Simulation summary

trigonal MgZnAsCl (P3m1, no. 156) by LAK (remark: doubtful: the cell's symmetry or starting geometry may have kept it from a lower structure) -> cell volume per atom 27 A^3/atom
monoclinic ordered WGe0.75Si1.25 (Cm, no. 8) by PBE -> formation energy -0.2 eV atom⁻¹
rhombohedral Ga7AlSb2As6 (R3, no. 146) by PET-OMAD-S (machine-learned potential) (remark: without LO-TO splitting) -> top zone-centre optical mode 311 cm⁻¹
tetragonal Cu2ZnHfSe4 (copper zinc hafnium selenide) (I-42m, no. 121), at a pressure of 4 GPa by r2SCAN -> theoretical band-gap energy 1.3 eV
monoclinic ordered PbS0.9Se0.1 (C2/m, no. 12) by r2SCAN+rVV10 (remark: doubtful) -> hole effective mass (harmonic mean over directions) 0.147 mₑ
fcc elemental ruthenium by EAM (force field) -> cell volume per atom 14 A^3/atom; vs expt.: Ru (P63/mmc): volume 13.57 Å³/atom (diffraction)
tetragonal CuCrTe2 (copper chromium telluride) (P-4m2, no. 115), +2% [100] uniaxial strain by PBEsol -> unit-cell edge length c 5.749 Å, crystal density 5.893 g/cm^3, nearest-neighbor distance averaged over all atoms 2.559 Å, shortest Cr–X distance (X in the first shell) 2.594 Å, longest Cr–neighbour distance in the first coordination sphere 2.596 Å, mean transverse normal strain -0.829 %
tetragonal intermetallic Ni5Pd3 (I4/mmm, no. 139), +1% biaxial strain parallel to (001) by PBE -> lattice strain Δd/d0 of the (001) planes -1.169 %
Sb2Ge3O9, nanosheet by PBEsol -> theoretical min. direct gap 4.079 eV
orthorhombic Cu2MnSnS4 (copper manganese tin sulfide) (Fmm2, no. 42) by WC -> formation energy -0.4 eV atom⁻¹
Mo2Ru3Co (Cm), +1.6% uniaxial strain along [010] by PBE -> longest Co–neighbour distance in the first coordination sphere 2.788 Å, mean transverse normal strain -0.472 %
SnBrI, sheet by PW91 (remark: doubtful) -> ionization potential (IP) 5.9 eV